DFT results

cubic Pd3Pb [Pm-3m] by hybrid DFT (HSE06) => formation energy -0.5 eV/atom [measured: formation enthalpy -118 kJ/mol (give or take 0.032, by direct synthesis calorimetry)]